Calculated properties

* Ti-Ag compound Ti2Ag (I4/mmm, tetragonal): r2SCAN mean atomic volume 17.1 Å^3/atom
* PdPt3Se3Te (Pm, monoclinic): MACE-MPA-0 (machine-learned potential) mean atomic volume 23.4 Å^3/atom
* NbMoS2Se2 (P3m1, trigonal): optB88-vdW mean atomic volume 20.5 Å^3/atom
* SiGe (P63/mmc): MACE-MPA-0 (machine-learned potential) mean atomic volume 18.4 Å^3/atom
* NiAs-type NiTe (P63/mmc), -1.5% biaxial strain in the (0001) plane: LAK mean atomic volume 19.0 Å^3/atom; vs experiment: unstrained NiTe (P63/mmc): volume 18.45 Å³/atom (diffraction)
* manganese chromium oxide Mn5CrO8 (P1, triclinic): PBE+U mean atomic volume 11.6 Å^3/atom
* V3GeS4O (P-6m2, hexagonal): PET-OMat-S (machine-learned potential) mean atomic volume 18.9 Å^3/atom
* zinc chromium oxide ZnCr2O4 (Fd-3m, cubic), (001) plane strained biaxially by -2.4%: MACE-MPA-0 (machine-learned potential) (remark: not the ground state) mean atomic volume 10.6 Å^3/atom; vs experiment: unstrained ZnCr2O4 (Fd-3m): volume 10.32 Å³/atom (298 K, diffraction)
* HfTi3O8 (C2/m), +1.5% uniaxial strain along [010]: PBEsol mean atomic volume 10.9 Å^3/atom
* Mn-Fe compound MnFe3 (P4/mmm, tetragonal), (110) plane strained biaxially by -2%: PBE mean atomic volume 11.2 Å^3/atom
* erbium manganese germanide ErMnGe (Pnma, orthorhombic): PBE mean atomic volume 18.9 Å^3/atom; vs experiment: volume 19.19 Å³/atom (diffraction)
* strontium zirconium nitride SrZrN2 (R-3m, rhombohedral), (0001) plane strained biaxially by -2.4%: PBE mean atomic volume 14.1 Å^3/atom
* Zn3S2Se (C222, orthorhombic), ε_[010] = -2.4%, uniaxial: PBE mean atomic volume 19.0 Å^3/atom
* barium strontium titanium oxide BaSrTi2O6 (P4/mmm, tetragonal), ordered, space group P4/mmm, 67% unlike pairs: PET-OMat-S+D3(BJ) (machine-learned potential) mean atomic volume 12.4 Å^3/atom
* alpha-Na2IrO3, ε_[100] = +1.5%, uniaxial: PBE mean atomic volume 11.8 Å^3/atom
* magnesium rhodium phosphide MgRh6P4 (P-6m2, hexagonal): MACE-MPA-0 (machine-learned potential) mean atomic volume 14.1 Å^3/atom; vs experiment: volume 13.69 Å³/atom (diffraction)
* manganese zinc oxide MnZnO3 (R32, rhombohedral), (0001) plane strained biaxially by +3%: PBEsol mean atomic volume 9.9 Å^3/atom
* Mg-Sc-Ga compound MgSc2Ga2 (P4/mbm, tetragonal), (001) plane strained biaxially by +1.5%: SCAN mean atomic volume 19.8 Å^3/atom; vs experiment: unstrained MgSc2Ga2 (P4/mbm): volume 20.07 Å³/atom (293 K, diffraction)
* Y2InGaO6 (R3): r2SCAN mean atomic volume 12.8 Å^3/atom
* InGa3O6 (Cm), -1.6% biaxial strain in the (100) plane: PBEsol mean atomic volume 11.3 Å^3/atom
* rock salt ScN (Fm-3m, cubic): LDA mean atomic volume 10.8 Å^3/atom; vs experiment: volume 10.94 Å³/atom (diffraction)
* PbSiGe2 (R3m, rhombohedral), ε_[0001] = +0.8%, uniaxial: PBEsol mean atomic volume 26.4 Å^3/atom
* NaFeHf2O6 (Amm2): CHGNet 0.3.0 (machine-learned potential) (remark: not the ground state) mean atomic volume 14.0 Å^3/atom
* Co-Zn compound Co3Zn2 (R-3m, rhombohedral), collinear AFM, moments changing sign from one (11-20) plane to the next: PBE mean atomic volume 11.7 Å^3/atom
* Rb4Cl3Br (Pmmm): MACE-MPA-0 (machine-learned potential) mean atomic volume 33.1 Å^3/atom
* AlPO4 (P21, monoclinic): PBE mean atomic volume 16.2 Å^3/atom; vs experiment: AlPO4 (P3221): volume 12.88 Å³/atom (298 K, diffraction)
* calcite-type InBO3: MACE-MPA-0 (machine-learned potential) mean atomic volume 10.9 Å^3/atom; vs experiment: volume 10.36 Å³/atom (296 K, diffraction)
* MgScGaSnN4 (Pm, monoclinic), (100) plane strained biaxially by +3.6%: PBEsol mean atomic volume 13.7 Å^3/atom
* indium carbide InC (P63/mmc, hexagonal): CHGNet 0.3.0 (machine-learned potential) mean atomic volume 16.4 Å^3/atom
* Mg2GeSiO6 (R3, rhombohedral): SevenNet-0 (machine-learned potential) mean atomic volume 9.6 Å^3/atom
* SrGd2Al2O7 (I4/mmm): PBE+U mean atomic volume 11.6 Å^3/atom
* wurtzite InAs: PBE mean atomic volume 29.6 Å^3/atom; vs experiment: InAs (F-43m): volume 27.79 Å³/atom (diffraction)